LuVIn (space group Fmm2)
functional: MACE-MPA-0 (machine-learned potential)
Voigt–Reuss–Hill shear modulus: 27.21 GPa
E_VRH: 70.93 GPa
largest normal-mode wavenumber at the simulation cell's Brillouin-zone center: 162.7 1/cm
ν (Hill average): 0.303
longitudinal wave speed cL in a polycrystal: 3.318 km s⁻¹
polycrystalline transverse sound velocity: 1.762 km s⁻¹

Mn (space group Fm-3m), at 2 GPa
functional: PET-OMAD-S (machine-learned potential)
mean atomic volume: 10 Å³ per atom
experimental value: Mn (I-43m) at ambient pressure: volume 12.20 Å³/atom (diffraction)

K2SrNiN6O12 (space group Fm-3), at 4.5 GPa
functional: r2SCAN
net magnetic moment μ: 0.1 μB per atom

perovskite MgGeO3, +1% biaxial strain in the (001) plane, other dimensions held
functional: PBEsol
lowest zone-center optical phonon frequency (negative if imaginary): -60.41 1/cm
average high-frequency dielectric constant: 4.106
direction-averaged n(0): 2.026
experimental value: unstrained MgGeO3 (phase not stated): refractive index 1.759 (at 589 nm, greatest principal value)

Zr4Al2CN (space group P-3m1), on the lattice of Ti4Al2CN
functional: PBEsol
calculated VBM–CBM gap: 0.0 eV

ZrSSe, sheet, on the lattice of PtSSe
functional: PBEsol
VBM depth below vacuum: 5.6 eV

YTeI, sheet, on the lattice of BiTeI
functional: WC+SOC
directional harmonic mean hole mass ⟨1/mh*⟩⁻¹: 0.440 m0

Ba2La2MnO6 (space group I4/mmm)
functional: PBE
remark: doubtful: the average over energy may be far from the value at the Fermi level itself, and can even change the other way
average DOS within approximately ±0.4 eV of the Fermi level: 0.193 states/eV per atom

BiVTe4 (space group P2/m), -3.6% biaxial strain in the (001) plane, other dimensions held
functional: PBE
average DOS within approximately ±0.2 eV of the Fermi level: 0.513 states/eV per atom
spin polarization around the Fermi energy: 36.36 %
maximum atom-resolved spin moment: 1.055 μ_B

Ta2TiVC4 (space group Pmmm), +0.8% biaxial strain in the (010) plane
functional: PBE
average DOS within approximately ±0.2 eV of the Fermi level: 0.381 states/eV per atom

NiSiC (space group F-43m)
functional: LDA
average DOS within approximately ±0.2 eV of the Fermi level: 0.271 states/eV per atom
average electron speed at the Fermi level: 4.720 10⁵ m/s

SnGeO4 (space group Cmmm)
functional: CHGNet 0.3.0 (machine-learned potential)
remark: without LO-TO splitting
ω_max(Γ): 734 1/cm

Hf3N2O3 (space group Cmcm), +0.75% uniaxial strain along [001]
functional: MACE-MPA-0 (machine-learned potential)
mean atomic volume: 14 Å³ per atom

Sn2SSe3 (space group P3m1), +2% biaxial strain in the (0001) plane, other dimensions held
functional: PBE+D3(BJ)
calculated minimum direct energy gap: 0.645 eV

Mn3PtCu2Sb3 (space group P3m1)
functional: PBEsol
mean atomic volume: 18 Å³ per atom

rutile MgF2 (space group P42/mnm)
functional: PBEsol+D3
electron band mass: 0.52 m0

Ba3CaBr8 (space group Pm-3m)
functional: PBE
ρ_calc: 4.078 g/cc
average nearest-neighbor distance: 3.228 Å
a: 7.631 Å
mean distance between the bromine site and the 10 closest atoms: 3.612 Å

Pt2Ge (space group Pnma)
functional: PBEsol
remark: doubtful: it includes the strain energy of another functional's geometry
heat of formation: -0.4 eV per atom

MnFe4Co3 (space group Pm), -1.5% uniaxial strain along [001]
functional: PET-OMat-S (machine-learned potential)
mean atomic volume: 11 Å³ per atom

Ta4Ru2C3N3 (space group P-62m)
functional: PBE
remark: doubtful: it includes the strain energy of another functional's geometry
heat of formation: -0.5 eV per atom

MoSeTe, sheet, -2.4% biaxial strain in its plane
functional: HSE06@PBE
calculated VBM–CBM gap: 1.8 eV

TiHfS3Se (space group P3m1)
functional: PET-OMAD-S (machine-learned potential)
remark: doubtful: it includes the strain energy of another functional's geometry
heat of formation: -1.4 eV per atom

BiSbTe3 (space group R3m)
functional: PBEsol
remark: doubtful: it includes the strain energy of another functional's geometry
heat of formation: -0.2 eV per atom

NaCl-type LaS
functional: PBEsol
average DOS within approximately ±0.2 eV of the Fermi level: 0.550 states/eV per atom
average electron speed at the Fermi level: 7.188 10⁵ m/s